According to diffusion Monte Carlo on cohesion (with LDA's fixed nodes, against r2SCAN), tetragonal AlO$_{4}$P (I$\bar{4}$) has a diffusion Monte Carlo correction to the cohesive energy of 0.01 eV/atom.
At the PBE level, triclinic HgI$_{6}$Te (P1) shows a volume of 49.4 Å³ per atom.
According to r²SCAN, PdBeAs (F-43m) has a net magnetization of 0.00 μB per atom.
According to HSE06, triclinic Au$_{2}$Br$_{4}$Pb (P$\bar{1}$) has a theoretical energy gap of 1.93 eV.
According to r2SCAN+U, BeCr2TiO6 (R3) has a largest atom-resolved magnetic moment of 2.41 μ_B, a μ$_{0M}$ of 0.00 T and an energy by which FM order is favored over the best competing order of -1 meV per magnetic atom.
According to r2SCAN+U+rVV10, orthorhombic Cl$_{5}$Cs$_{2}$HV$_{2}$ (Amm2) has a net magnetization of 0.00 μB per atom.
According to r2SCAN+U+rVV10, cubic Cl$_{6}$CoPdRb$_{2}$ (Fm$\bar{3}$m) has a largest atom-resolved magnetic moment of 2.52 μ_B and a μ$_{0M}$ of 0.05 T.
According to r²SCAN, cubic PTh (Fm$\bar{3}$m) has a D$_{calc}$ of 8.64 g/cm3, a cohesive energy of 6.40 eV/atom and a DOS at E$_{F}$ of 0.603 per eV per atom. Measurements on it find a density of 8.81 g/cm³ (cubic) and a cohesive energy of 1270 kJ/mol (heats of formation).
At the r²SCAN level, tetragonal cerium ruthenium boride (CeRu₄B₄) (P4₂/n, no. 86) shows a D$_{calc}$ of 8.74 g/cm3, a decomposition energy ΔE$_{d}$ (compound minus competing phases) of 14 meV/atom, a cohesive energy of 6.54 eV/atom and a DOS at E$_{F}$ of 0.18 per eV per atom.
According to HSE06, triclinic Ca$_{5}$Mn$_{2}$O$_{7}$ (P$\bar{1}$) has a spin-alignment-induced bandgap narrowing in HSE06 of 0.80 eV and a HSE06 band gap E$_{g}$ for ferromagnetic ordering of 3.61 eV.
According to r²SCAN, hexagonal HSSm (P$\bar{6}$m2) has a formation energy of -1.78 eV/atom.
At the r2SCAN+U level, farringtonite-type Co$_{3}$O$_{8}$P$_{2}$ (P2$_{1}$/c) shows a net magnetization of 0.00 μB per atom.
According to r2SCAN+U, triclinic B$_{3}$Fe$_{4}$O$_{10}$ (P1) has a D$_{calc}$ of 3.49 g/cm3.
At the r²SCAN level, YRe2 (P63/mmc) shows a volume of 18.6 Å³ per atom.
According to HSE06, RbBeP (C2/m) has a theoretical energy gap of 2.71 eV.
According to r²SCAN, orthorhombic S$_{2}$Si has a volume of 26.6 Å³ per atom. When S2Si (Ibam) is measured, the volume is 24.65 Å³/atom (diffraction).
According to r²SCAN, hexagonal In$_{2}$Nb$_{2}$Pb$_{13}$S$_{3}$ (P$\bar{6}$m2) has a D$_{calc}$ of 9.80 g/cm3, a decomposition energy ΔE$_{d}$ (compound minus competing phases) of 30 meV/atom, a cohesive energy of 3.46 eV/atom and a DOS at E$_{F}$ of 0.41 per eV per atom.
According to r²SCAN, rhombohedral HgPdPt$_{2}$ (R$\bar{3}$m) (spin polarization neglected) has a formation energy of 0.04 eV/atom.
At the r2SCAN with independent particles and HSE06's gap, at long wavelengths level, orthorhombic MgNaP (Pnma) (gap: HSE06, wavelength: 400, thickness: 500) shows a zero-frequency IPA refractive index n(0) of 2.62 and a static birefringence Δn (IPA) of 0.044.
According to r2SCAN+rVV10, monoclinic CoNiO$_{5}$P (C2/c) has a net magnetization of 0.00 μB per atom.
At the r²SCAN level, monoclinic CrNiRh (C2/c) shows a volume of 12.4 Å³ per atom.
According to r2SCAN+rVV10, Ca7Bi2S10 (R-3m) has a volume of 23.8 Å³ per atom.
At the r²SCAN level, GaNbO4 (Pnc2) shows a D$_{calc}$ of 5.90 g/cm3, a decomposition energy ΔE$_{d}$ (compound minus competing phases) of 22 meV/atom and a cohesive energy of 5.98 eV/atom.
According to PBE, Tm3NbO7 (Amm2) (remark: 4f moments left out) has a net magnetization of 0.00 μB per atom.